PET-OMat-S (machine-learned potential) run on ordered Ge2.5Si0.5N4 (space group I-4), biaxially strained by +0.5% in the (001) plane finished: volume = 11.4 Å³/atom
GGA-PBE run on Co2PdTiSi4 (space group Pm), P = 8 GPa finished: volume = 12.5 Å³/atom
vdW-DF-C09 run on SnPbSSe (space group Amm2) finished: volume = 25.9 Å³/atom
rev-vdW-DF2 run on FeAuOS (space group R3m), biaxially strained by +1.2% in the (0001) plane finished: volume = 14.9 Å³/atom
PET-OMAD-S (machine-learned potential) run on AuAgO (space group Cmme), under uniaxial strain of +1.6% in the [100] direction finished: volume = 17.1 Å³/atom
PBE+D3(BJ) run on demicheleite-(Cl) (BiSCl), under uniaxial strain of -3% in the [010] direction finished: volume = 24.9 Å³/atom; vs lab value: unstrained BiSCl (Pnma): volume 25.79 Å³/atom (diffraction)
PBE+D3(BJ) run on ordered NbS0.5Se1.5 (space group P-6m2) finished: volume = 20.6 Å³/atom
rVV10 run on TaO2 (space group Pa-3) finished: volume = 11.2 Å³/atom; vs lab value: TaO2 (I41/a): volume 11.31 Å³/atom (diffraction)
GGA-PBEsol run on K2SBr3I3 (space group R3m) finished: volume = 33.5 Å³/atom
GFN1-xTB (tight binding) run on NiCo3Si8 (space group Pm-3m), under uniaxial strain of +1.6% in the [001] direction finished: volume = 13.9 Å³/atom
PBE+U run on CaFe2F8 (space group I422) finished: volume = 13.6 Å³/atom
GGA-PBEsol run on BaNi2Bi2O (space group P4/mmm) (remark: doubtful) finished: volume = 20.2 Å³/atom
PET-OMAD-S+D3(BJ) (machine-learned potential) run on AlGa2As3 (space group P3m1), biaxially strained by +0.8% in the (0001) plane finished: volume = 22.4 Å³/atom
PET-OMat-S (machine-learned potential) run on AlCu2ScO4 (space group C2/m) finished: volume = 11.6 Å³/atom
PET-OMAD-S (machine-learned potential) run on Cs6OCl4 (space group R-3c), under uniaxial strain of -0.8% in the [11-20] direction finished: volume = 37.1 Å³/atom; vs lab value: unstrained Cs6OCl4 (R-3c): volume 38.18 Å³/atom (diffraction)
PET-MAD-S 1.6 (machine-learned potential) run on Al4CuRu (space group Cmmm) finished: volume = 13.9 Å³/atom
GGA-PBE run on Mn4DyHo3P4 (space group Pmmn) finished: volume = 17.2 Å³/atom
GFN1-xTB (tight binding) run on wurtzite BP finished: volume = 12.0 Å³/atom; vs lab value: BP (F-43m): volume 11.68 Å³/atom (diffraction)
MACE-MPA-0 (machine-learned potential) run on Al5GaAs6 (space group Pmm2) finished: volume = 23.4 Å³/atom
r²SCAN run on SrZrO3 (space group P4mm) finished: volume = 14.3 Å³/atom; vs lab value: SrZrO3 (Pnma): volume 13.79 Å³/atom (diffraction)
r²SCAN run on ordered Ge0.75Si0.25O2 (space group C2), biaxially strained by +1% in the (001) plane finished: volume = 14.8 Å³/atom
GGA-PBEsol run on SnO2 (space group P3_221) finished: volume = 16.5 Å³/atom; vs lab value: SnO2 (P42/mnm): volume 11.91 Å³/atom (diffraction)
revTPSS run on RuNi3Si8 (space group C2/m), at 4.5 GPa finished: volume = 13.0 Å³/atom
GGA-PBEsol run on PbCuS2 (space group P4/mmm) finished: volume = 19.7 Å³/atom
GGA-PBE run on WO3 (space group P-421m), +0.75% biaxial strain in the (001) plane finished: volume = 14.4 Å³/atom; vs lab value: unstrained WO3 (P21/c): volume 13.22 Å³/atom (diffraction)
PET-OMat-S (machine-learned potential) run on MnTiMg2O6 (space group P4/mmm) (remark: not the ground state) finished: volume = 10.9 Å³/atom
GGA-PBEsol run on TaBiPb2O6 (space group Amm2), biaxially strained by -0.5% in the (001) plane finished: volume = 16.6 Å³/atom
PET-OMat-S+D3(BJ) (machine-learned potential) run on 2H-CuScO2 (space group P6_3/mmc), biaxially strained by -2.4% in the (10-10) plane finished: volume = 12.4 Å³/atom; vs lab value: unstrained CuScO2 (P63/mmc): volume 12.74 Å³/atom (290 K, diffraction)
MACE-MPA-0 (machine-learned potential) run on TiWNb2O8 (space group Pm), biaxially strained by +1.6% in the (001) plane finished: volume = 12.1 Å³/atom
PET-OMat-S (machine-learned potential) run on YH3 (space group Fm-3m) finished: volume = 8.6 Å³/atom; vs lab value: YH3 (P-3c1): volume 9.57 Å³/atom (diffraction)
PBE+rVV10L run on ScMgKN2 (space group P-4m2) finished: volume = 19.3 Å³/atom
rev-vdW-DF2 run on Se (space group P2_1/c) finished: volume = 29.4 Å³/atom; vs lab value: volume 30.13 Å³/atom (diffraction)